DFT results

When eta-Ti4Ni2O is calculated with DFT (LDA), the lattice constant a is 11.066 Å. When it is measured, a = 11.3 Å (E9_3).

When CsCdInTe3 (space group C2/c) is calculated with rev-vdW-DF2, the lattice constant a is 12.630 Å, the lattice constant b is 12.633 Å, the lattice constant c is 24.610 Å and the cell angle β is 97.40 degrees.

We ran r2SCAN+D4 on Th2S3 (space group Pnma) and found that its lattice constant a is 10.853 Å, its lattice constant b is 3.923 Å and its lattice constant c is 10.917 Å. As measured, it has a = 10.99, b = 3.96, c = 10.85 Å (diffraction, on the paper's own axes).

When AlB2-type NbB2 (space group P6/mmm) is calculated with PBE+D3, the lattice constant a is 3.083 Å and the lattice constant c is 3.291 Å. In experiments on it, a = 3.085, c = 3.311 Å (C32, B-rich).